{"compound": "YAlO3", "space_group": "R-3c", "method": "HSE06@PBE", "computed VBM–CBM gap [eV]": 7.05}
{"compound": "Hf7ZrCN7", "space_group": "P1", "system": "substitutional S impurity at the N site (site 1 of 7), 1 in 14", "method": "DFT-PBEsol", "remark": "doubtful", "substitution energy [eV]": 2.21}
{"compound": "WGe2 (tungsten germanide)", "space_group": "I4/mmm", "system": "(001)-oriented surface, 4.1 Å film", "method": "DFT-PBEsol", "average nearest-neighbor distance [Å]": 2.651, "slab thickness d between the centres of the outermost atoms [Å]": 2.635, "minimum nearest-neighbour distance [Å]": 2.635}
{"compound": "Al4As3P", "space_group": "P-43m", "method": "GW (G0W0 from PBE)", "computed VBM–CBM gap [eV]": 1.89}
{"compound": "SnSi4Ge5", "space_group": "I-4", "system": "substitutional Ga impurity at the Si site, 1 in 12", "method": "DFT (LDA)", "substitution energy [eV]": 0.24}
{"compound": "zinc-blende GeC", "space_group": "F-43m", "method": "DFT (LDA)", "D_calc [g/cm^3]": 5.997, "average nearest-neighbor distance [Å]": 1.967, "average nearest-neighbor distance around C (CN = 4) [Å]": 1.967, "average nearest-neighbor distance around Ge (CN = 4) [Å]": 1.967}
{"compound": "Na2Te (sodium telluride)", "system": "(110)-cut slab, about 8 Å thick, with Ag for the outermost Na", "method": "DFT-PBE", "VBM depth below vacuum [eV]": 5.25}
{"compound": "LaScSi2O7", "space_group": "C2", "system": "substitutional N impurity at the O site (site 3 of 4), 7.14% N", "method": "DFT-PBE", "computed widest band gap in the vicinity of the Fermi level [eV]": 2.774, "computed E_LUMO − E_HOMO [eV]": 0.894}
{"compound": "HfSn4S10 (hafnium tin sulfide)", "space_group": "C2/m", "system": "nanosheet, 1 layer", "method": "PBE+D3(BJ)", "remark": "doubtful: the k-mesh, or the interpolation on it, may be too coarse", "VBM depth below vacuum [eV]": 6.69}
{"compound": "ZrTiO4", "space_group": "C2/m", "system": "(110) surface, 7.4 Å film", "method": "DFT (LDA)", "electron affinity χ [eV]": 4.11}
{"compound": "TlGaSe2 (thallium gallium selenide)", "space_group": "I4/mcm", "system": "(100)-oriented surface, 3.9 Å film", "method": "HSE06@PBE", "electron affinity χ [eV]": 4.39}
{"compound": "Ge4NF4Cl", "space_group": "Cm", "system": "sheet, 2 layers", "method": "rVV10", "cleaving energy [J m⁻²]": 0.43}
{"compound": "Li2TaNbO6 (lithium tantalum niobium oxide)", "space_group": "R-3", "system": "(11-20)-oriented surface, 5.2 Å film", "method": "HSE06@PBE", "remark": "doubtful: the cells may differ in a second way, such as a distortion that only some of them made, so their differences needn't come from the stated change", "computed direct band gap [eV]": 5.570}
{"compound": "Al2CTe", "system": "(11-20)-cut slab, about 7 Å thick (on the ordered crystal's own axes)", "method": "DFT-HSE06", "electron affinity χ [eV]": 3.64}
{"compound": "MgGeO3", "space_group": "C2/m", "experiment": "MgGeO3 (Pbca): optical gap = 5.68 eV (polycrystal, 295 K, diffuse reflectance)", "method": "HSE06@PBE", "computed widest band gap in the vicinity of the Fermi level [eV]": 4.440, "computed E_LUMO − E_HOMO [eV]": 4.440}
{"compound": "fcc Pt", "system": "substitutional Ag impurity, 1 in 27", "method": "DFT-PBE", "lattice parameter a [Å]": 3.973, "mean distance between the dopant and its 12 nearest neighbours [Å]": 2.809, "atomic volume change ΔΩ/Ω0 [%]": 0.283}